DFT (r2SCAN) predicts that Sn3PdSr (space group No. 107) has a phonon energy ħω below which 50% of the resistivity ρ(77 K) arises of 8.5 meV. hybrid DFT (HSE06) gives Li2O (space group Pnma) an electronic part of the relative permittivity (ε_el) of 2.84, an optical index n of 1.69, a birefringence of 0.009, an optical reflectivity at photon energies below E_g of 0.065 and an electronic contribution to the polarizability of 2.06 Å³ per formula unit. Experimentally, Li2O (Fm-3m) has an electronic permittivity of 2.68 (infrared reflectivity). Experimentally, Li2O (cubic, Fm-3m) has a refractive index of 1.644 (at 589 nm, 298 K). DFT (r2SCAN) predicts that CdPb2TeO6 (space group No. 15) has a Pb rms displacement from equilibrium along a, ⟨u_a²⟩^(1/2), at 298 K of 0.106 angstrom, a square root of the b-axis mean-square displacement of Pb at 298 K of 0.099 angstrom, a r.m.s. amplitude of thermal vibration of Pb along the c-axis at T = 298 K of 0.099 angstrom, a Cd rms displacement from equilibrium along a, ⟨u_a²⟩^(1/2), at 298 K of 0.087 angstrom, a square root of the b-axis mean-square displacement of Cd at 298 K of 0.097 angstrom and a r.m.s. amplitude of thermal vibration of Cd along the c-axis at T = 298 K of 0.081 angstrom. r2SCAN + spin-orbit coupling predicts that Hf2Se3S3 (space group No. 6) (remark: The undoped crystal's own electrons and holes change the coefficient by 10 μV/K or more up to 10¹⁸ per cm³ at 600 K and up to 10¹⁹ at 900 K, and the second set's often at heavier doping and lower temperature too. Those values hang on the gap, and on giving electrons and holes the same relaxation time. r2SCAN usually makes a gap too narrow. HSE06 gives these bands a gap of 1.21 eV) has an intrinsic thermopower at 600 K of -93 μV/K and an intrinsic thermopower at 900 K of -115 μV/K. DFT (r2SCAN) predicts that LiCrSnS4 (space group Imma) (at 600 K) has a 50% thermal conductivity accumulation frequency of 51 cm⁻¹ and a 90% thermal conductivity accumulation frequency of 152 cm⁻¹. DFT (r2SCAN) gives CdAg2SiS4 (space group No. 31) (remark: without LO-TO splitting) an ω_max(Γ) of 520 cm⁻¹. r2SCAN + spin-orbit coupling gives electrons as charge carriers in Sr5OS4 (space group No. 79) a Seebeck coefficient at 300 K and a carrier concentration of 1e+18 cm⁻³ of -515 μV/K, a Seebeck coefficient at 300 K and a carrier concentration of 1e+19 cm⁻³ of -319 μV/K, a Seebeck coefficient at 300 K and a carrier concentration of 1e+20 cm⁻³ of -140 μV/K and a Seebeck coefficient at 300 K and a carrier concentration of 1e+21 cm⁻³ of -27 μV/K. HSE06 + spin-orbit coupling predicts that holes in beta-beryllium dihydroxide has a Seebeck coefficient at 600 K and a carrier concentration of 1e+18 cm⁻³ of 824 μV/K, a Seebeck coefficient at 600 K and a carrier concentration of 1e+19 cm⁻³ of 625 μV/K, a Seebeck coefficient at 600 K and a carrier concentration of 1e+20 cm⁻³ of 429 μV/K and a Seebeck coefficient at 600 K and a carrier concentration of 1e+21 cm⁻³ of 248 μV/K. DFT (r2SCAN) predicts that fergusonite YNbO4 (space group C2/c) has a frequency of the most intense IR-active phonon of 584 cm⁻¹, a maximum IR mode intensity of 1494 km/mol, a sum of IR intensities of 6668 km/mol and a maximum polar-mode LO frequency ω_LO of 844 cm⁻¹. r2SCAN+U gives γ-cobalt(II) orthosilicate (at 600 K) a κ_lat of 8.6 W/(m·K), a lattice thermal conductivity κ_pure of isotopically pure material of 8.7 W/(m·K), a phonon thermal conductivity κ_ph in grains of size 100 nm of 6.2 W/(m·K), a lattice component of thermal diffusivity of 2.2 mm²/s, a volumetric specific heat at constant volume of 3.87 MJ/(m³ K) and a heat-capacity-weighted phonon–phonon linewidth in per cent of frequency of 2.8. DFT (r2SCAN) predicts that orthorhombic perovskite lanthanum scandium oxide has an average on-site force constant of La of 182 N/m, an average on-site force constant of Sc of 267 N/m and an average on-site force constant of O of 153 N/m. r2SCAN+U predicts that NiPtB2O6 (space group No. 148) has a specific isochoric heat capacity c_v at T = 298 K of 0.404 J/(g K). r2SCAN+rVV10 gives HfSnS3 (space group Pnma) (at 600 K) a phonon thermal conductivity along b of 2.1 W/(m·K). DFT (r2SCAN) gives Ta2SnBa3O9 (space group No. 164) (remark: has imaginary modes) an electronic part of the relative permittivity (ε_el) of 5.10, an optical index n of 2.26, a birefringence of 0.072, an optical reflectivity at photon energies below E_g of 0.149, an electronic contribution to the polarizability of 31.9 Å³ per formula unit and a maximum polar-mode LO frequency ω_LO of 800 cm⁻¹. r2SCAN and r2SCAN+rVV10 predicts that cadmium(II) bromide (space group No. 186) (remark: signs depend on the cell's orientation) has a r33^ion of 0.05 pm/V, a r51^ion of 0.08 pm/V and a r13^ion of 0.03 pm/V. r2SCAN + spin-orbit coupling gives electrons in Hf2(CN2)N2 (space group P-3m1) a Seebeck coefficient at 600 K and a carrier concentration of 1e+18 cm⁻³ of -657 μV/K, a Seebeck coefficient at 600 K and a carrier concentration of 1e+19 cm⁻³ of -459 μV/K, a Seebeck coefficient at 600 K and a carrier concentration of 1e+20 cm⁻³ of -263 μV/K and a Seebeck coefficient at 600 K and a carrier concentration of 1e+21 cm⁻³ of -85 μV/K.